First-principles data

Pb3Sn2Se2Te3 (space group C2/m, monoclinic) by HSE12 => theoretical smallest direct gap 0.622 eV
(010) Ba2SrIn2As4 surface (space group C2/m, monoclinic), slab thickness = 6.5 Å by GGA-PBEsol => theoretical smallest direct gap 0.224 eV
Sb2S2Te (space group R3m, rhombohedral) by vdW-DF3-opt2 => theoretical smallest direct gap 0.612 eV
(100) zirconium disulphide surface (space group P21/m, monoclinic), slab thickness = 14.4 Å by r²SCAN+rVV10 => theoretical smallest direct gap 1.457 eV
(100) Sr2HgAsSb surface (space group Cmc21, orthorhombic), slab thickness = 9.2 Å by GGA-PBEsol => theoretical smallest direct gap 0.944 eV
HfNH (space group F-43m), (110) surface, 7.0 Å film by sX-LDA => theoretical smallest direct gap 2.317 eV
(001) platinum disulphide surface (space group Fd-3m, cubic), slab thickness = 12.5 Å by TPSS => theoretical smallest direct gap 0.227 eV
(010) CdZn3S3Se surface (space group Cm, monoclinic), slab thickness = 5.9 Å by N12-SX => theoretical smallest direct gap 3.474 eV
LiTlZnSe2 (space group C2/m, monoclinic) by GGA-PBEsol => theoretical smallest direct gap 1.485 eV
(11-20) K2CuIrH6 surface (space group P-3m1, trigonal), slab thickness = 11.3 Å by r²SCAN => theoretical smallest direct gap 1.603 eV
(010) K2PbSSe surface (space group P21/m, monoclinic), slab thickness = 10.8 Å by r²SCAN+rVV10 => theoretical smallest direct gap 1.824 eV
In4AlP4Sb (space group I-4m2, tetragonal) by HSEsol+SOC => theoretical smallest direct gap 0.817 eV
SrAg2Te2 (space group I4/mmm, tetragonal) by HISS => theoretical smallest direct gap 1.548 eV, directional harmonic mean hole mass ⟨1/m_h*⟩⁻¹ 0.416 m_e
(010) Cu2GeS2Se surface (space group Imm2, orthorhombic), slab thickness = 22.4 Å by HISS => theoretical smallest direct gap 1.158 eV
(100) scandium orthotantalate surface (space group Pmn21, orthorhombic), slab thickness = 7.8 Å by r²SCAN+rVV10 => theoretical smallest direct gap 5.047 eV
(001) InGa2AlS6 surface (space group C2/c, monoclinic), slab thickness = 9.3 Å by r²SCAN+SOC => theoretical smallest direct gap 1.958 eV
(100) CsRbCaCl4 surface (space group I4mm, tetragonal), slab thickness = 13.3 Å by HSE => theoretical smallest direct gap 5.912 eV
(001) ytterbium dibromide surface (space group Pbcn, orthorhombic), slab thickness = 10.8 Å by GGA-PBEsol => theoretical smallest direct gap 0.588 eV
(001) LiTlHgTe2 surface (space group C2/m, monoclinic), slab thickness = 9.1 Å by HSE => theoretical smallest direct gap 2.027 eV
Tl2Cu2GeTe4 (space group Fmm2) by HISS => theoretical smallest direct gap 0.984 eV
(001) β-plumbic oxide surface, slab thickness = 8.5 Å by HSE => theoretical smallest direct gap 1.014 eV
Ge5Si (space group P-62m), (10-10) surface, 11.9 Å film, hydrogen-capped by HSE => theoretical smallest direct gap 1.795 eV, surface formation energy with respect to the bulk and H2 molecules 0.306 J m⁻²
cadmium metastannate (space group R3c, rhombohedral) by HSE => theoretical smallest direct gap 2.499 eV, directional harmonic mean hole mass ⟨1/m_h*⟩⁻¹ 2.151 m_e; vs expt.: CdSnO3 (Pnma): band gap = 3.0 eV (powder)
(100) RbAgI2 surface (space group I-4m2, tetragonal), slab thickness = 4.5 Å by HSE => theoretical smallest direct gap 3.534 eV
In4AlP4As (space group I-4m2), (100) surface, 4.1 Å film by HSE03 => theoretical smallest direct gap 2.139 eV
BeHg4Te5 (space group Cm), (010) surface, 8.9 Å film by HSE => theoretical smallest direct gap 1.501 eV
(100) Be4CdTe5 surface (space group I-4m2, tetragonal), slab thickness = 8.1 Å by HSE => theoretical smallest direct gap 2.606 eV
Na4InBr5, (100) slab, ~14 Å thick ({310} of the parent cubic lattice), outermost Na replaced by Ag by vdW-DF3-opt2 => theoretical smallest direct gap 2.222 eV
(100) BaAlSiF surface (space group P4/nmm, tetragonal), slab thickness = 12.6 Å by r²SCAN (remark: doubtful: the gap is so narrow that the bands may be crossed or inverted) => theoretical smallest direct gap 0.066 eV
(110) In2GeTe surface (space group I-42d, tetragonal), slab thickness = 9.0 Å by HSE => theoretical smallest direct gap 1.317 eV
cesium hexafluoroaurate(V) (space group R-3, rhombohedral), (11-20) surface, slab thickness = 11.9 Å by HSE => theoretical smallest direct gap 4.605 eV
K2TiBr4I2 (space group C2/m), (001) surface, 6.2 Å film by HSE => theoretical smallest direct gap 2.376 eV